When Ag₂SnSTe₂ in P3m1 is calculated with DFT-PBEsol, the D_calc is 7.389 g/cc, the ⟨dNN⟩ is 2.803 angstrom, the unit cell dimension a is 4.033 angstrom, the unit-cell parameter c is 9.920 angstrom and the Ag-site bond length averaged over the 6 nearest neighbours is 2.833 angstrom. When Ir₃RuTe₈ in R3̄ is calculated with DFT (LDA), the computed energy band gap is 0.00 eV. When NbMo7 in P4/mmm (+2.4% shear strain between [100] and [001]) is calculated with optB88-vdW, the DOS within ~0.2 eV of EF is 0.558 states/eV per atom. When Ti₈CoPd₃ in P4/mmm ((110)-plane biaxial strain: +2%) is calculated with DFT-PBEsol, the net spin moment is 0.04 μ_B/atom. We ran PET-OMAD-S (machine-learned potential) on ScNiAl2 in Cmcm (+1.2% uniaxial strain along [100]) and found that its V/N is 15.6 Å3/atom. We ran M11-L on WMo₂VO₈ in P2/m and found that its DOS within ~0.4 eV of EF is 0.522 states/eV per atom. We ran DFT (LDA) on KAlSiO4 in I-4 and found that its computed min. direct gap is 4.766 eV. We ran rev-vdW-DF2 on Ag2WBr6 in R-3 and found that its V/N is 27.0 Å3/atom. We ran MS0 on Fe₃Sn₂ in R3̄m and found that its net spin moment is 1.32 μ_B/atom. Experimentally, it has a net moment of 1.18 μB/atom (roughly, at 5 K). We ran r2SCAN+D3(BJ) on PSF3 in Pmn21 (at 8 GPa) and found that its directional harmonic mean hole mass ⟨1/mh*⟩⁻¹ is 1.349 m₀. When VTiNbS₆ in Cm (under uniaxial strain of -1.5% in the [010] direction) is calculated with r2SCAN+D3(BJ), the net spin moment is 0.22 μ_B/atom. We ran optPBE-vdW on Ba₂WInO₆ in Fm3̄m and found that its DOS within ~0.2 eV of EF is 0.821 states/eV per atom, its Hill shear modulus is 70.46 GPa, its polycrystalline Young's modulus (Hill) is 181.7 GPa, its elastic stiffness constant C11 is 242.7 GPa, its elastic stiffness constant C12 is 94.73 GPa and its elastic stiffness constant C44 is 68.19 GPa.